| Formula | Space group | System | Functional | Remark | Result | experiment |
|---|---|---|---|---|---|---|
| PbCdZn2Se4 | P3m1 | - | DFT-r2SCAN | - | E_form -0.67 eV/atom | - |
| Ca3GeO | Imma | +2.25% [010] uniaxial strain | DFT-r2SCAN | - | elastic strain energy 3.773 meV atom⁻¹; tension-positive uniaxial stress 2.516 GPa | - |
| L12 TiPd3 | - | -2% (111) biaxial strain | DFT-r2SCAN | - | atomic volume 14.4 Å3/atom | unstrained TiPd3 (Pm-3m): volume 13.94 Å³/atom (diffraction) |
| PtCuF4 | Immm | +1.5% uniaxial strain along [100] | DFT-HSE06 | - | DOS within ~0.2 eV of EF 0.142 states/eV per atom; spin polarization near the Fermi level -64.63 % | - |
| ordered In0.8Ga0.2P | I-4 | - | DFT-HSE06 | - | E_form -0.35 eV/atom | - |
| MgSn3N4 | Pm-3m | - | vdW-DF-cx | - | E_form -0.13 eV/atom | - |
| Cs2TcF6 | P-3m1 | shear strain of +1.5% between the [1-100] and [0001] directions | DFT-r2SCAN | - | average nearest-neighbor distance 2.202 Å; shortest Tc–neighbor distance in the first coordination shell 1.946 Å; longest Tc bond length in the first coordination shell 1.946 Å | - |
| molybdenum phosphide (MoP) | P63/mmc | -2% (0001) biaxial strain | DFT-r2SCAN | - | DOS within ~0.2 eV of EF 0.404 states/eV per atom; ⟨vF⟩ 6.216 10⁵ m/s; elastic strain energy 13.59 meV atom⁻¹; average in-plane stress (tensile positive) -7.526 GPa | - |
| AgCdF3 | Pm-3m | - | SCAN | - | atomic volume 16.2 Å3/atom | - |
| La4Ge2SSe | Cmmm | - | DFT-HSE06 | without LO-TO splitting | highest-frequency Γ mode without LO–TO splitting 215 1/cm | - |
| C7H8O2Se | P-1 | - | HSE06+D3 | doubtful | hole conductivity effective mass (directional harmonic mean) 2.796 m₀ | - |
| FePt3 | Cmcm | lattice fixed to that of FeIr3 | DFT-PBEsol | - | net spin moment 0.00 μB/atom | unstrained FePt3 (disordered fcc, Fm-3m): saturation moment per atom 1 μB (disordered by cold working, low temperature) |
| Fe3Ir2PdNi6 | Pmm2 | - | DFT-HSE06 | - | net spin moment 1.43 μB/atom | - |
| Pd5PbAs | P4/mmm | - | OFR2 | - | DOS within ~0.2 eV of EF 0.459 states/eV per atom | - |
| Zn6S2Te3Se | P1 | 2 GPa | DFT-HSE06 | - | atomic volume 23.9 Å3/atom | - |
| HfGe3O8 | P-1 | P-1-ordered, unlike-pair fraction 46% | PET-MAD-S 1.6+D3(BJ) (machine-learned potential) | - | atomic volume 9.8 Å3/atom | - |
| Zr6AlGaP | P-6 | - | DFT-PBEsol | - | DOS within ~0.2 eV of EF 0.996 states/eV per atom | - |
| GeSi5 | P3m1 | -1.2% [11-20] uniaxial strain | Tersoff (force field) | - | atomic volume 20.3 Å3/atom | - |
| HfFeBC | P4/nmm | +4.5% biaxial strain in the (001) plane, other dimensions held | DFT-r2SCAN | not the ground state | DOS within ~0.2 eV of EF 0.490 states/eV per atom; spin polarization near the Fermi level -18.90 %; maximum atom-resolved spin moment 2.160 μ_B | - |
| W2MoRh | R-3m | - | DFT-HSE06 | - | DOS within ~0.2 eV of EF 0.858 states/eV per atom; ⟨vF⟩ 4.746 10⁵ m/s | - |
| Hf4VCrN4 | Cm | - | DFT-HSE06 | - | atomic volume 12.2 Å3/atom | - |
| LiZnCl3 | Cmc21 | - | vdW-DF-C09 | - | calculated Eg^dir 4.573 eV | - |
| Mg4Ag3 | I4/mmm | - | OFR2 | - | DOS within ~0.2 eV of EF 0.276 states/eV per atom | - |
| Fe2InSi | P4/mmm | spins ferromagnetic | DFT (LDA) | - | net spin moment 0.30 μB/atom | - |
| HfNb4N5 | C2/m | - | DFT-r2SCAN | - | atomic volume 11.0 Å3/atom | - |
| manganese ditelluride (MnTe2) | R-3m | -0.8% (0001) biaxial strain | rMS-RPBEl | - | calculated band gap 0.00 eV | - |
| W2NbAl5 | I4/mmm | on the lattice of Ti2NbAl5 | PET-OMAD-S (machine-learned potential) | - | c44 82.65 GPa; Hill-averaged Poisson ratio 0.322 | - |
| SbSiSe | P4/nmm | - | mBEEF | doubtful: it includes the strain energy of another functional's geometry | E_form 0.35 eV/atom | - |
| SnPSe2 | P21/m | - | SevenNet-l3i5 (machine-learned potential) | - | atomic volume 27.4 Å3/atom | - |
| NaCaLuH6 | P-6 | +1.6% (11-20) biaxial strain | PET-OMat-S+D3(BJ) (machine-learned potential) | - | elastic strain energy 1.927 meV atom⁻¹; average in-plane stress (tensile positive) 1.870 GPa | - |
| rocksalt niobium(IV) carbide | - | - | DFT (LDA) | doubtful: it includes the strain energy of another functional's geometry | E_form -0.62 eV/atom | formation enthalpy -140.7 kJ/mol (298 K) |
| ordered SnS1.5Se0.5 | C2/m | +1% (001) biaxial strain | rev-vdW-DF2 | doubtful | hole conductivity effective mass (directional harmonic mean) 0.887 m₀ | - |